DFT results

Formula & Symmetry & System & Method & Remark & Result & experiment \\
\hline
Ag2HgSnS2Se2 & Fmm2 & +1.2% biaxial strain in the (001) plane & rVV10 & - & energy relative to the unstrained structure 0.793 meV/atom; mean in-plane stress σ_∥ (positive = tensile) 0.393 GPa & - \\
Al₃AsPSb & #20 & at 4.5 GPa & r2SCAN meta-GGA & - & computed energy gap 1.46 eV & - \\
Bi₂BrLaO₄ & #123 & at the lattice parameters of YBi₂O₄Br & WC & - & computed energy gap 1.16 eV & - \\
AsPSiZn & #24 & - & PET-MAD-S 1.6+D3(BJ) (machine-learned potential) & - & average volume per atom 19.9 Å³ per atom & - \\
Ca₄FeN₂NiPt₂ & #139 & (001) plane strained biaxially by +1.6%, remaining dimensions unchanged & MACE-MPA-0 (machine-learned potential) & - & energy relative to the unstrained structure 5.385 meV/atom; mean in-plane stress σ_∥ (positive = tensile) 2.951 GPa & - \\
cubic perovskite BaMoO₃ & - & [001] axis strained uniaxially by -0.5% & LAK & - & density of states within about 0.2 eV of the Fermi energy 0.420 states/eV per atom; energy relative to the unstrained structure -0.654 meV/atom; σ_uniaxial (tensile > 0) -0.459 GPa & - \\
Ge₃Pt₂Zr & #6 & - & r2SCAN+SOC & - & density of states within about 0.2 eV of the Fermi energy 0.518 states/eV per atom & - \\
ZrSe2 & R-3m & - & r2SCAN+rVV10 & - & computed direct band gap 1.348 eV & ZrSe2 (P-3m1): smallest direct gap 1.61 eV \\
InGa2PAs2 & I-4m2 & - & PET-OMat-S (machine-learned potential) & without LO-TO splitting & ω_max(Γ) 321 cm⁻¹ & - \\
AgAlF₆In₂ & #225 & - & DD-RSH-CAM & - & computed energy gap 5.05 eV & - \\
NbPd₈Pt₂Ta & #12 & - & DFT-LDA & - & density of states within about 0.4 eV of the Fermi energy 0.677 states/eV per atom & - \\
Ba₃HfO₉Ti₂ & #164 & - & mBJ & doubtful & directional harmonic mean hole mass ⟨1/m_h*⟩⁻¹ 1.396 mₑ & - \\
CdCu₄O₆Sr & #25 & (001) in-plane biaxial strain of +3.6% & HSE06 hybrid DFT & - & computed energy gap 0.00 eV & - \\
Co₂Fe₂MnSc & #44 & - & GAM & - & ΔE_f -0.13 eV/atom & - \\
SrAuZnSi2 & F222 & - & HSE06 hybrid DFT & - & average volume per atom 19.4 Å³ per atom & - \\
BaS₃SeSrTi & #4 & - & r2SCAN meta-GGA & - & directional harmonic mean hole mass ⟨1/m_h*⟩⁻¹ 1.187 mₑ; highest zone-center phonon frequency of the computed cell 465.9 cm⁻¹ & - \\